orthorhombic NaAuIn₃Pb intermetallic [No. 63]; revTPSS; volume: 25.1 Å³/atom
tetragonal Ta₂MoAs (tantalum molybdenum arsenide) [No. 129]; r²SCAN+rVV10; volume: 16.9 Å³/atom
Ba2SiAs4 [I-42d]; r²SCAN+rVV10; volume: 28.6 Å³/atom
trigonal LaTaNi₂Si₂ (lanthanum tantalum nickel silicide) [No. 164]; r2SCAN; volume: 17.0 Å³/atom
orthorhombic Li₂Sr₃CuAs₃ (lithium strontium copper arsenide) [No. 63]; r²SCAN+rVV10; volume: 22.9 Å³/atom
Y2O3 [R-3c]; r2SCAN; volume: 14.6 Å³/atom [lab value: Y2O3 (Ia-3): volume 14.91 Å³/atom (diffraction)]
triclinic LiBa₂Mg₂Al₅N₈ [No. 2]; HSE06; volume: 12.4 Å³/atom
hexagonal Pd₂Ta₅Mo₂N₆ (palladium tantalum molybdenum nitride) [No. 194]; r²SCAN+rVV10; volume: 11.5 Å³/atom
rhombohedral Mg₃Sc₆Zr₂Te₁₄Se₂ [No. 160]; r²SCAN+rVV10; volume: 30.9 Å³/atom
hexagonal CsNb₃Sn₅ intermetallic [No. 191]; r2SCAN; volume: 31.0 Å³/atom
orthorhombic Mn₂TiO₅ (manganese titanium oxide) [No. 63]; r²SCAN+U; volume: 11.6 Å³/atom
tetragonal Ti₄NiAg₄ intermetallic [No. 139]; r2SCAN; volume: 16.3 Å³/atom
monoclinic Y₂MgGeO₆ [No. 14]; r2SCAN; volume: 10.9 Å³/atom
rhombohedral TlInSe₂ (thallium indium selenide) [No. 166]; r²SCAN+rVV10; volume: 26.8 Å³/atom [lab value: TlInSe2 (I4/mcm): volume 27.77 Å³/atom (diffraction)]
orthorhombic Zr₃N₂ (zirconium nitride) [No. 70]; r2SCAN; volume: 14.6 Å³/atom
tetragonal SrHfN₂ (strontium hafnium nitride) [No. 129]; r2SCAN; volume: 16.7 Å³/atom
NaAcTe2 [R-3m]; r²SCAN+rVV10; volume: 36.3 Å³/atom
orthorhombic Zr₁₆TlPbC₈Te₆ [No. 38]; r2SCAN; volume: 18.3 Å³/atom
BaHfN2 [P21/c]; r²SCAN+rVV10; volume: 20.1 Å³/atom
rhombohedral CaPb₂Bi₂ intermetallic [No. 166]; r2SCAN; volume: 35.1 Å³/atom
monoclinic MnTiO₄ (manganese titanium oxide) [No. 13]; r²SCAN+U; volume: 9.7 Å³/atom
K3ZnW2O9 [Cmme]; r²SCAN+U; volume: 19.0 Å³/atom
MgHf2N3 [Pnma]; r2SCAN; volume: 11.2 Å³/atom
hexagonal LaFe₃Si₂ (lanthanum iron silicide) [No. 194]; r2SCAN; volume: 16.3 Å³/atom
Mn4PtB4 [Immm]; r2SCAN; volume: 9.5 Å³/atom
KNaLa16Ge8Te9 [P3m1]; r2SCAN; volume: 33.4 Å³/atom
La2IrSi3 [Fddd]; r²SCAN+rVV10; volume: 21.6 Å³/atom
monoclinic Na₂CuVSe₄ (sodium copper vanadium selenide) [No. 5]; r²SCAN+rVV10; volume: 24.2 Å³/atom
hexagonal KPtSi (potassium platinum silicide) [No. 194]; r2SCAN; volume: 25.4 Å³/atom
monoclinic Hf₂Ta₄Rh₅Ir₂Sb₇ [No. 5]; r2SCAN; volume: 20.8 Å³/atom
orthorhombic BaCuInS₃ (barium copper indium sulfide) [No. 63]; r2SCAN; volume: 22.2 Å³/atom
Rh4Ga2Al3 [I4/mmm]; r2SCAN; volume: 13.6 Å³/atom